Q: What does r²SCAN give for As2CdHf (P-4m2)?
A: The average volume per atom is 27.9 Å³/atom.

Task: estimate the r²SCAN result for CsPbPt3 (Cmcm).
Answer: average volume per atom 28.2 Å³/atom

Q: What does GGA-PBE give for GeMgO6Y2 (P2_1/c)?
A: The average volume per atom is 11.3 Å³/atom.

Q: What does GGA-PBE give for BaOs4P12 (Im-3)?
A: The average volume per atom is 16.1 Å³/atom.

Task: estimate the r²SCAN result for AsMnNb (P4/nmm).
Answer: average volume per atom 14.8 Å³/atom

Task: estimate the r²SCAN result for AuCuGa4La2 (Amm2).
Answer: average volume per atom 21.2 Å³/atom

When GeMgO3 (C2/c) is measured, the volume is 10.88 Å³/atom (293 K, diffraction).
Task: estimate the PBE0 result for post-perovskite GeMgO3 (Cmcm).
Answer: average volume per atom 9.1 Å³/atom

Q: What does r²SCAN give for Cu17La2 (R-3m)?
A: The average volume per atom is 14.0 Å³/atom.